1. intermetallic Hf$_5$CrIn$_2$ (I4/mcm, No. 140): PBE highest spin moment of any atom 0.000 Bohr magnetons
2. intermetallic Gd$_2$RuAg$_3$ (P6$_3$/mmc, No. 194): PBE+U highest spin moment of any atom 7.000 Bohr magnetons
3. PbV$_3$O$_4$F$_6$ (Fm$\bar{3}$m, No. 225): r2SCAN highest spin moment of any atom 1.130 Bohr magnetons
4. Y$_3$Mn$_{13}$C$_2$ (yttrium manganese carbide) (P6/mmm, No. 191): PBE highest spin moment of any atom 1.790 Bohr magnetons
5. Bi2FeAlO6 (R3), -1.5% uniaxial strain along [0001]: PBE (remark: not the ground state) highest spin moment of any atom 4.133 Bohr magnetons
6. cubic LaCoO3 (Pm-3m): WC (remark: doubtful) highest spin moment of any atom 1.388 Bohr magnetons
7. Ni$_3$TeO$_6$ (R3, No. 146), (0001) in-plane biaxial strain of -2%: SCAN highest spin moment of any atom 1.671 Bohr magnetons [experiment: unstrained Ni3TeO6 (R3): ordered moment = 2.03 μB (for Ni, neutron powder diffraction)]
8. Y2CoOsO7 (Imma): PBE+U highest spin moment of any atom 2.990 Bohr magnetons
9. LiMnPO4 (Pnma), -1.5% uniaxial strain along [001]: r2SCAN (remark: not the ground state) highest spin moment of any atom 4.573 Bohr magnetons [experiment: unstrained LiMnPO4 (olivine, Pnma): ordered moment = 5.2 μB (for Mn, neutron diffraction)]
10. CsMnOF$_3$ (Pbam, No. 55): PBE+U highest spin moment of any atom 3.800 Bohr magnetons
11. WFeCu$_2$Sb$_2$ (tungsten iron copper antimonide) (P4mm, No. 99), ε_[110] = +3%, uniaxial: PBE highest spin moment of any atom 2.064 Bohr magnetons
12. CoBr$_2$ (cobalt bromide), 2D sheet: HSE06 highest spin moment of any atom 2.626 Bohr magnetons
13. Li$_{12}$Mn$_4$SO$_{11}$ (Amm2, No. 38): PBEsol (remark: not the ground state) highest spin moment of any atom 2.892 Bohr magnetons
14. AuCrO$_2$ (gold chromium oxide) (C2/m, No. 12): LDA+U highest spin moment of any atom 2.736 Bohr magnetons
15. Cs2TiPCl (P-6m2, no. 187): HSE06 highest spin moment of any atom 1.309 Bohr magnetons
16. CuCoGeO$_4$ (Imma, No. 74): PBE+U highest spin moment of any atom 2.530 Bohr magnetons
17. cubic perovskite RbMnF$_3$ (Pm$\bar{3}$m, No. 221), ε_[110] = +1%, uniaxial: LDA highest spin moment of any atom 4.004 Bohr magnetons, total energy per atom referenced to zero strain 0.326 meV/atom, uniaxial stress (tension positive) 0.852 GPa
18. MnCoSn$_2$O$_6$ (manganese cobalt tin oxide) (R3, No. 146), (0001) in-plane biaxial strain of +3%: PBEsol (remark: not the ground state) highest spin moment of any atom 4.036 Bohr magnetons
19. NaMnO$_2$ (sodium manganese oxide) (P2/c, No. 13), (010) in-plane biaxial strain of -0.8%: PBEsol highest spin moment of any atom 3.422 Bohr magnetons, total energy per atom referenced to zero strain 1.140 meV/atom, average of the two in-plane principal stresses (tension taken as positive) -1.883 GPa [experiment: unstrained NaMnO2 (C2/m): ordered moment = 2.92 μB (for Mn, neutron powder diffraction)]
20. Zn$_2$Cr$_3$CoO$_8$ (zinc chromium cobalt oxide) (C2/m, No. 12): r2SCAN highest spin moment of any atom 2.870 Bohr magnetons
21. SrRuO$_3$ (strontium ruthenium oxide) (Imma, No. 74): HSE03 highest spin moment of any atom 1.165 Bohr magnetons [experiment: SrRuO3 (Pnma): ordered moment = 1.4 μB (for Ru, neutron powder diffraction)]
22. Sr$_3$Mn$_2$O$_8$ (strontium manganese oxide) (R$\bar{3}$m, No. 166), in the unit cell of Ba$_3$Mn$_2$O$_8$: r2SCAN highest spin moment of any atom 1.711 Bohr magnetons
23. Li$_4$V$_3$Mn$_3$O$_{12}$ (lithium vanadium manganese oxide) (F222, No. 22): r2SCAN highest spin moment of any atom 3.970 Bohr magnetons
24. Cr$_2$SiP$_4$ (Pnma, No. 62): PBE highest spin moment of any atom 0.000 Bohr magnetons